[r2SCAN meta-GGA] Ta2Co [I4/mcm]: average volume per atom = 15.3 Å³/atom; vs lab value: volume = 15.49 Å³/atom (diffraction)
[r2SCAN meta-GGA] NiAs-type ScTe [P63/mmc]: average volume per atom = 25.7 Å³/atom
[TM] SrCaSSe [No. 160]: average volume per atom = 26.5 Å³/atom
[r2SCAN meta-GGA] ordered BeS0.5Se0.5 [No. 115], (100)-plane biaxial strain: +2%: average volume per atom = 16.3 Å³/atom